DFT results

| compound | symmetry | case | method | result | observed |
|---|---|---|---|---|---|
| Ni2NH | P-4m2 | at 4 GPa | BLYP | mean magnitude of the group velocity on the Fermi surface 1.688 10⁵ m/s | - |
| magnesium iridium phosphide (MgIrP2) | R3m, #160 | - | SevenNet-l3i5 (machine-learned potential) | elastic constant C11 82.38 GPa; elastic constant C12 89.19 GPa; elastic constant C13 78.59 GPa; elastic constant C33 103.3 GPa; elastic constant C44 -14.04 GPa | - |
| CuPt-ordered AlInP2 | R3m, #160 | - | PET-OMAD-S (machine-learned potential) | ΔE_f -0.36 eV atom⁻¹ | - |
| AlAs3Ga3Sb | Pmm2, #25 | - | PET-MAD-S 1.6 (machine-learned potential) | Hill-averaged shear modulus G_H 38.16 GPa; polycrystalline Young's modulus (Hill) 94.98 GPa; Poisson's ratio ν_H in the Hill approximation 0.245; theoretical Vickers hardness (H_v, empirical model) 5.762 GPa; longitudinal wave speed c_L in a polycrystal 4.760 km/s; isotropic aggregate V_S 2.768 km/s | - |
| Be3Zn3S4Se2 | Cm | +1% uniaxial strain along [001] | DFT (PBE) | calculated band gap 2.81 eV | - |
| Cd3Be3S5Se | P3m1 | - | DFT (PBEsol) | cell volume per atom 19.7 A^3/atom | - |
| vanadium tin selenide (VSnSe4) | P2/m, #10 | - | PBE+D3(BJ) | unit cell dimension a 5.707 angstrom; b-axis lattice constant 3.531 angstrom; cell length c 6.668 angstrom; mass density 6.005 g cm⁻³; avg. NN distance r_NN 2.540 angstrom; ∠(a, c) of the conventional cell 92.27 degrees | - |
| MgAl2O4 | Cmcm | - | DFT (PBEsol) | mass density 3.938 g cm⁻³; avg. NN distance r_NN 1.904 angstrom; unit cell dimension a 2.782 angstrom; b-axis lattice constant 9.192 angstrom; cell length c 9.382 angstrom; minimum nearest-neighbour distance for Al 1.839 angstrom | a = 2.798, b = 9.253, c = 9.446 Å (single crystal, single-crystal X-ray diffraction, on the paper's own axes); MgAl2O4 (spinel, Fd-3m): density = 3.58 g/cm³ (transparent ceramic) |